First-principles data

Task: estimate the DFT (PBEsol) result for AlGa₃N₄ (Pm3̄m).
Answer: average lattice thermal conductivity at 300 K 16.13 W/m·K and mean phonon thermal conductivity κph at 300 K, excluding phonon-isotope scattering 16.20 W/m·K

Q: What does r2SCAN meta-GGA give for SrMg₂Sb₂ (P3̄m1)?
A: The average lattice thermal conductivity at 300 K is 7.778 W/m·K, the phonon thermal conductivity perpendicular to the c-axis at 300 K is 7.980 W/m·K, the c-axis κ_lat at 300 K is 7.375 W/m·K and the mean phonon thermal conductivity κph at 300 K, excluding phonon-isotope scattering is 7.922 W/m·K.

Task: estimate the PET-MAD-S 1.6 (machine-learned potential) result for ScAlN₂ (P4̄m2) (at 6 GPa).
Answer: average lattice thermal conductivity at 300 K 95.03 W/m·K, phonon thermal conductivity perpendicular to the c-axis at 300 K 108.7 W/m·K, c-axis κ_lat at 300 K 67.76 W/m·K and mean phonon thermal conductivity κph at 300 K, excluding phonon-isotope scattering 95.11 W/m·K

Q: What does r2SCAN meta-GGA give for hexagonal LiO (-1.5% uniaxial strain along [11-20]) (remark: doubtful)?
A: The average lattice thermal conductivity at 300 K is 7.951 W/m·K, the c-axis κ_lat at 300 K is 6.518 W/m·K and the mean phonon thermal conductivity κph at 300 K, excluding phonon-isotope scattering is 8.045 W/m·K.

Task: estimate the r2SCAN meta-GGA result for Mg₂SeS (P3m1) (3 + 3 superlattice).
Answer: average lattice thermal conductivity at 300 K 14.53 W/m·K, phonon thermal conductivity perpendicular to the c-axis at 300 K 18.25 W/m·K, c-axis κ_lat at 300 K 7.102 W/m·K and mean phonon thermal conductivity κph at 300 K, excluding phonon-isotope scattering 15.52 W/m·K

Q: What does PET-OMAD-S (machine-learned potential) give for Al4As3Sb (Pmm2) (+0.5% biaxial strain in the (001) plane)?
A: The average lattice thermal conductivity at 300 K is 34.53 W/m·K and the mean phonon thermal conductivity κph at 300 K, excluding phonon-isotope scattering is 34.86 W/m·K.

Q: What does PET-MAD-S 1.6+D3(BJ) (machine-learned potential) give for normal spinel MgAl₂O₄ (-1.6% biaxial strain in the (111) plane)?
A: The average lattice thermal conductivity at 300 K is 41.90 W/m·K, the phonon thermal conductivity perpendicular to the c-axis at 300 K is 41.34 W/m·K, the c-axis κ_lat at 300 K is 43.03 W/m·K and the mean phonon thermal conductivity κph at 300 K, excluding phonon-isotope scattering is 42.57 W/m·K.
As measured, unstrained MgAl2O4 (Fd-3m) has a thermal conductivity of 15 W/(m K) (ceramic). As measured, unstrained MgAl2O4 (spinel, Fd-3m) has a thermal conductivity of 15.1 W/(m K) (ceramic) and a thermal conductivity of 0.15 W/(cm K) (single crystal, 298 K).

Task: estimate the DFT (PBEsol) result for 15R-ZnS (+4.5% biaxial strain in the (0001) plane) (remark: doubtful: a label or description may not fit the structure that was computed).
Answer: average lattice thermal conductivity at 300 K 17.14 W/m·K, phonon thermal conductivity perpendicular to the c-axis at 300 K 17.38 W/m·K, c-axis κ_lat at 300 K 16.66 W/m·K and mean phonon thermal conductivity κph at 300 K, excluding phonon-isotope scattering 17.83 W/m·K
Experiment gives ZnS (cubic, F-43m) a thermal conductivity of 27 W/(m K) (single crystal, undoped). Experiment gives unstrained ZnS (F-43m) a thermal conductivity of 27 W/(m K) (300 K). Experiment gives unstrained ZnS (wurtzite, P63mc) a thermal conductivity of 27 W/(m K) (in the basal plane).

Task: estimate the PET-MAD-S 1.6 (machine-learned potential) result for hexagonal La2O3 (P-3m1).
Answer: average lattice thermal conductivity at 300 K 3.343 W/m·K, phonon thermal conductivity perpendicular to the c-axis at 300 K 3.469 W/m·K, c-axis κ_lat at 300 K 3.092 W/m·K and mean phonon thermal conductivity κph at 300 K, excluding phonon-isotope scattering 3.344 W/m·K

Task: estimate the r2SCAN+rVV10 result for LiTlS (P4/nmm).
Answer: average lattice thermal conductivity at 300 K 1.134 W/m·K, phonon thermal conductivity perpendicular to the c-axis at 300 K 1.495 W/m·K, c-axis κ_lat at 300 K 0.413 W/m·K and mean phonon thermal conductivity κph at 300 K, excluding phonon-isotope scattering 1.168 W/m·K

Q: What does PET-OMat-S+D3(BJ) (machine-learned potential) give for BaMg₂Sb₂ (P3̄m1)?
A: The average lattice thermal conductivity at 300 K is 6.021 W/m·K, the phonon thermal conductivity perpendicular to the c-axis at 300 K is 5.965 W/m·K, the c-axis κ_lat at 300 K is 6.134 W/m·K and the mean phonon thermal conductivity κph at 300 K, excluding phonon-isotope scattering is 6.118 W/m·K.

Task: estimate the PET-OMAD-S (machine-learned potential) result for SnGeSi₄ (I4̄m2) (+3.6% shear strain between [110] and [001]).
Answer: average lattice thermal conductivity at 300 K 26.86 W/m·K, phonon thermal conductivity perpendicular to the c-axis at 300 K 31.14 W/m·K, c-axis κ_lat at 300 K 18.30 W/m·K and mean phonon thermal conductivity κph at 300 K, excluding phonon-isotope scattering 29.41 W/m·K

Task: estimate the PET-OMat-S (machine-learned potential) result for Zn₃S₂Se (P31m).
Answer: average lattice thermal conductivity at 300 K 13.98 W/m·K, phonon thermal conductivity perpendicular to the c-axis at 300 K 14.14 W/m·K, c-axis κ_lat at 300 K 13.64 W/m·K and mean phonon thermal conductivity κph at 300 K, excluding phonon-isotope scattering 14.59 W/m·K

Q: What does DFT (PBEsol) give for InSb (+1.2% uniaxial strain along [001])?
A: The average lattice thermal conductivity at 300 K is 13.93 W/m·K, the phonon thermal conductivity perpendicular to the c-axis at 300 K is 13.86 W/m·K, the c-axis κ_lat at 300 K is 14.06 W/m·K and the mean phonon thermal conductivity κph at 300 K, excluding phonon-isotope scattering is 14.01 W/m·K.
When unstrained InSb (F-43m) is measured, the thermal conductivity is 16.5 W/(m K) (300 K) and the thermal conductivity is 16 W/(m K) (300 K, lattice part). When unstrained InSb (sphalerite, F-43m) is measured, the thermal conductivity is 16 W/(m K) (300 K).

Q: What does r2SCAN meta-GGA give for MgTe (P4₂/mnm)?
A: The average lattice thermal conductivity at 300 K is 5.822 W/m·K, the phonon thermal conductivity perpendicular to the c-axis at 300 K is 5.295 W/m·K, the c-axis κ_lat at 300 K is 6.876 W/m·K and the mean phonon thermal conductivity κph at 300 K, excluding phonon-isotope scattering is 6.007 W/m·K.

Task: estimate the r2SCAN meta-GGA result for Li₂MgCdP₂ (P4̄m2).
Answer: average lattice thermal conductivity at 300 K 3.925 W/m·K, phonon thermal conductivity perpendicular to the c-axis at 300 K 4.220 W/m·K, c-axis κ_lat at 300 K 3.334 W/m·K and mean phonon thermal conductivity κph at 300 K, excluding phonon-isotope scattering 4.004 W/m·K

Q: What does DFT (PBEsol) give for AlB₂As₃ (I4̄m2) (at 10 GPa) (remark: doubtful: two programs disagree under PBEsol)?
A: The average lattice thermal conductivity at 300 K is 74.97 W/m·K, the phonon thermal conductivity perpendicular to the c-axis at 300 K is 89.69 W/m·K, the c-axis κ_lat at 300 K is 45.53 W/m·K and the mean phonon thermal conductivity κph at 300 K, excluding phonon-isotope scattering is 75.93 W/m·K.

Task: estimate the DFT (PBEsol) result for HfGeO₄ (Pmn2₁) (remark: doubtful: two programs disagree under PBEsol).
Answer: average lattice thermal conductivity at 300 K 11.55 W/m·K and mean phonon thermal conductivity κph at 300 K, excluding phonon-isotope scattering 11.65 W/m·K

Q: What does r2SCAN meta-GGA give for Mg₃ZnO₄ (Pmmm) (-2.4% biaxial strain in the (001) plane)?
A: The average lattice thermal conductivity at 300 K is 26.55 W/m·K and the mean phonon thermal conductivity κph at 300 K, excluding phonon-isotope scattering is 27.85 W/m·K.

Q: What does PET-MAD-S 1.6 (machine-learned potential) give for InAl₂N₃ (I4̄m2)?
A: The average lattice thermal conductivity at 300 K is 97.19 W/m·K, the phonon thermal conductivity perpendicular to the c-axis at 300 K is 117.8 W/m·K and the mean phonon thermal conductivity κph at 300 K, excluding phonon-isotope scattering is 97.85 W/m·K.

Task: estimate the r2SCAN meta-GGA result for MgZnO₂ (I4₁/amd) (at 5 GPa).
Answer: average lattice thermal conductivity at 300 K 21.19 W/m·K, phonon thermal conductivity perpendicular to the c-axis at 300 K 22.01 W/m·K, c-axis κ_lat at 300 K 19.55 W/m·K and mean phonon thermal conductivity κph at 300 K, excluding phonon-isotope scattering 21.56 W/m·K

Q: What does PET-OMAD-S (machine-learned potential) give for monoclinic HfO₂ (+2% uniaxial strain along [001])?
A: The average lattice thermal conductivity at 300 K is 10.64 W/m·K and the mean phonon thermal conductivity κph at 300 K, excluding phonon-isotope scattering is 10.67 W/m·K.
Experiment gives unstrained HfO2 (monoclinic, P21/c) a thermal conductivity of 1.67 W/(m K) (311 K).

Task: estimate the r2SCAN meta-GGA result for GaAlN₂ (R3̄m) (at 6 GPa) (remark: doubtful).
Answer: average lattice thermal conductivity at 300 K 25.98 W/m·K, phonon thermal conductivity perpendicular to the c-axis at 300 K 25.92 W/m·K, c-axis κ_lat at 300 K 26.09 W/m·K and mean phonon thermal conductivity κph at 300 K, excluding phonon-isotope scattering 26.24 W/m·K

Task: estimate the r2SCAN meta-GGA result for BeZnS₂ (P4̄m2) (-1.5% uniaxial strain along [001]).
Answer: average lattice thermal conductivity at 300 K 29.40 W/m·K, phonon thermal conductivity perpendicular to the c-axis at 300 K 32.51 W/m·K, c-axis κ_lat at 300 K 23.20 W/m·K and mean phonon thermal conductivity κph at 300 K, excluding phonon-isotope scattering 32.32 W/m·K

Q: What does PET-OMat-S (machine-learned potential) give for sulvanite-type Cu₃TaTe₄?
A: The average lattice thermal conductivity at 300 K is 3.696 W/m·K and the mean phonon thermal conductivity κph at 300 K, excluding phonon-isotope scattering is 3.736 W/m·K.

Q: What does DFT (PBEsol) give for HfSnGe₂O₈ (Pmmm) (remark: doubtful: two programs disagree under PBEsol)?
A: The average lattice thermal conductivity at 300 K is 16.00 W/m·K and the mean phonon thermal conductivity κph at 300 K, excluding phonon-isotope scattering is 16.29 W/m·K.

Q: What does r2SCAN meta-GGA give for SiSe₂ (I4̄2d)?
A: The average lattice thermal conductivity at 300 K is 6.784 W/m·K, the phonon thermal conductivity perpendicular to the c-axis at 300 K is 6.241 W/m·K, the c-axis κ_lat at 300 K is 7.870 W/m·K and the mean phonon thermal conductivity κph at 300 K, excluding phonon-isotope scattering is 7.122 W/m·K.

Q: What does DFT (PBEsol) give for wurtzite CdSe (-0.75% uniaxial strain along [11-20]) (remark: doubtful)?
A: The average lattice thermal conductivity at 300 K is 7.394 W/m·K, the phonon thermal conductivity perpendicular to the c-axis at 300 K is 7.158 W/m·K, the c-axis κ_lat at 300 K is 7.866 W/m·K and the mean phonon thermal conductivity κph at 300 K, excluding phonon-isotope scattering is 7.591 W/m·K.
Measurements on CdSe (hexagonal, P63mc) find a thermal conductivity of 6.9 W/(m K) (single crystal, along c, undoped). Measurements on unstrained CdSe (P63mc) find a thermal conductivity of 9 W/(m K) (295 K). Measurements on unstrained CdSe (hexagonal, point group 6mm, P63mc) find a thermal conductivity of 6.2 W/(m K) (single crystal, in the basal plane, 293 K).

Q: What does PET-MAD-S 1.6 (machine-learned potential) give for Cd₄SeTe₃ (P4̄m2)?
A: The average lattice thermal conductivity at 300 K is 4.157 W/m·K, the phonon thermal conductivity perpendicular to the c-axis at 300 K is 4.230 W/m·K, the c-axis κ_lat at 300 K is 4.012 W/m·K and the mean phonon thermal conductivity κph at 300 K, excluding phonon-isotope scattering is 4.221 W/m·K.

Q: What does PET-OMat-S (machine-learned potential) give for half-Heusler ScPdBi?
A: The average lattice thermal conductivity at 300 K is 8.224 W/m·K and the mean phonon thermal conductivity κph at 300 K, excluding phonon-isotope scattering is 8.293 W/m·K.

Q: What does PET-OMAD-S (machine-learned potential) give for Ga₃Al₂N₅ (I4̄m2) (at 2 GPa)?
A: The average lattice thermal conductivity at 300 K is 94.17 W/m·K, the phonon thermal conductivity perpendicular to the c-axis at 300 K is 112.9 W/m·K and the mean phonon thermal conductivity κph at 300 K, excluding phonon-isotope scattering is 101.8 W/m·K.
In the lab, Al0.4Ga0.6N (alloy, P63mc) shows a thermal conductivity of 25 W/(m K) (300 K, 0.7 um thick HVPE film on sapphire, 3-omega).

Q: What does PET-OMat-S (machine-learned potential) give for Mg2CdO3 (Cmcm)?
A: The average lattice thermal conductivity at 300 K is 4.330 W/m·K and the mean phonon thermal conductivity κph at 300 K, excluding phonon-isotope scattering is 4.357 W/m·K.